Computed values

Within r2SCAN+rVV10, monoclinic C6H8FeN10O2S2 (space group C2/c, #15) is found to have an atomic volume of 12.0 Å³/atom. Experiment gives C6H8FeN10O2S2 (C2/c) a volume of 12.50 Å³/atom (173 K, diffraction).
Within r²SCAN, monoclinic V2TaCsO8 (space group P21/m, #11) is found to have an atomic volume of 17.1 Å³/atom.
tetragonal Ga3ZnTi12 (space group P4/mmm, #123) was studied in r²SCAN, where its atomic volume equals 16.2 Å³/atom.
Within r2SCAN+U+rVV10, trigonal Fe2NiI6Br2 (space group P-3, #147) is found to have an atomic volume of 37.2 Å³/atom.
tetragonal MnTi3 (space group P4/mmm, #123) was studied in r²SCAN, where its atomic volume equals 15.3 Å³/atom.
orthorhombic AuY2Te (space group Cmcm, #63) was studied in r2SCAN+rVV10, where its atomic volume equals 26.4 Å³/atom.
Within r²SCAN, orthorhombic Cu2Pt5Si (space group Pbam, #55) is found to have an atomic volume of 14.0 Å³/atom.
Within r²SCAN, orthorhombic ZnIr6Sc5 (space group Immm, #71) is found to have an atomic volume of 16.0 Å³/atom.